Simulation summary

When Pt2In (space group P63/mmc) (-2% biaxial strain in the (0001) plane) is calculated with PBEsol, the volume is 16.2 Å³ per atom.

We ran GFN1-xTB (tight binding) on boron phosphide (space group #194) ((0001) plane strained biaxially by +0.75%) and found that its volume is 17.2 Å³ per atom. Experimentally, unstrained BP (F-43m) has a volume of 11.68 Å³/atom (diffraction).

We ran PBEsol on MoPtAgAl (space group F-43m) and found that its volume is 15.4 Å³ per atom.

When rubidium copper bromide (Rb2CuBr7) (space group #139) is calculated with PBEsol, the volume is 32.4 Å³ per atom.

We ran r2SCAN on Sr4AgCu3 intermetallic (space group #25) (uniaxial strain ∥ [100]: -0.5%) and found that its volume is 29.1 Å³ per atom.

When Al2Ga3AsNP3 (space group #20) is calculated with r2SCAN, the volume is 18.4 Å³ per atom.

When Sc4SbTe4 (space group #12) (uniaxial strain ∥ [001]: -2%) is calculated with HSE06, the volume is 27.4 Å³ per atom.

We ran CHGNet 0.3.0 (machine-learned potential) on Pb4S3Te (space group #12) (uniaxial strain ∥ [100]: +1.5%) and found that its volume is 29.3 Å³ per atom.

When BaCuSeF (space group P4/nmm) is calculated with r2SCAN, the volume is 20.4 Å³ per atom.

When Ag9Al5Ga (space group R3) is calculated with HSE06, the volume is 18.3 Å³ per atom.

We ran r2SCAN on scheelite lutetium orthovanadate (uniaxial strain ∥ [110]: +3%) and found that its volume is 11.5 Å³ per atom. In experiments on unstrained LuVO4 (I41/amd), the volume is 12.80 Å³/atom (298 K, diffraction).

We ran PBEsol on Cu2ZnGeSe4 (space group #82) and found that its volume is 21.5 Å³ per atom. Experimentally, Cu2ZnGeSe4 (I-42m) has a volume of 21.73 Å³/atom (diffraction).

We ran PET-OMAD-S (machine-learned potential) on PbAgSeF (space group #129) ((001) plane strained biaxially by +2%) and found that its volume is 19.7 Å³ per atom.

We ran HSEsol on MnFe4Co2Pd (space group I4/mmm) and found that its volume is 12.5 Å³ per atom.

When lead tin sulfide (Pb2SnS3) (space group #59) ((001) plane strained biaxially by +1%) is calculated with PBEsol, the volume is 25.5 Å³ per atom.

We ran rev-vdW-DF2 on ZrSeS4 (space group #10) and found that its volume is 22.0 Å³ per atom.

We ran SOGGA11 on Si7Ge2Sn5 (space group #160) (3 GPa) and found that its volume is 24.3 Å³ per atom.

When C3H6N10O3 (space group #1) (2 GPa) is calculated with HSE06+D3(BJ), the volume is 8.7 Å³ per atom. Experiment gives C3H6N10O3 (P1) at ambient pressure a volume of 9.53 Å³/atom (296 K, diffraction).

We ran PBEsol on CoPt3Al12 intermetallic (space group #123) ((001) plane strained biaxially by -2.25%) and found that its volume is 14.0 Å³ per atom.

We ran PBEsol on lead zinc sulfide (Pb2Zn5S7) (space group #160) and found that its volume is 22.4 Å³ per atom.

We ran rVV10 on C12H6N2O2S (space group P21/c) (at 4 GPa) and found that its volume is 9.2 Å³ per atom. As measured, C12H6N2O2S (P21/c) at ambient pressure has a volume of 10.99 Å³/atom (120 K, diffraction).

We ran PET-OMAD-S (machine-learned potential) on barium silver tin phosphide (Ba2Ag4Sn3P) (space group #115) and found that its volume is 24.7 Å³ per atom.

We ran PBEsol on nickel germanide (Ni7Ge) (space group #187) ((0001) plane strained biaxially by +1.2%) and found that its volume is 10.8 Å³ per atom.

When carbon dioxide (space group #136) is calculated with rVV10, the volume is 13.6 Å³ per atom. Measurements on CO2 (Pa-3) find a volume of 14.82 Å³/atom (150 K, diffraction).

We ran r2SCAN on Zn4MgSeTe4 (space group #160) and found that its volume is 28.4 Å³ per atom.

We ran PET-OMat-S (machine-learned potential) on silver lanthanum gallium oxide (Ag3LaGa2O6) (space group #12) (uniaxial strain ∥ [100]: +1%) and found that its volume is 14.6 Å³ per atom.

We ran r2SCAN on Pb2BiNbO6 (space group C2/m) and found that its volume is 15.1 Å³ per atom.

When lithium sodium lead chloride (LiNaPb2Cl6) (space group #146) (R3 site ordering, fraction of unlike pairs = 12%) is calculated with PBEsol, the volume is 27.0 Å³ per atom.

We ran rigid-ion Morse (force field) on SnZrSi2O8 (space group #82) and found that its volume is 10.0 Å³ per atom.

We ran GFN1-xTB (tight binding) on SiGe7 (space group P-4m2) (at 1.5 GPa) and found that its volume is 23.6 Å³ per atom.

When Pb2Se3 (space group R-3c) (-1% biaxial strain in the (0001) plane) is calculated with rev-vdW-DF2, the volume is 31.0 Å³ per atom.

We ran PBEsol on silver indium gallium oxide (Ag2InGaO4) (space group #149) and found that its volume is 13.2 Å³ per atom.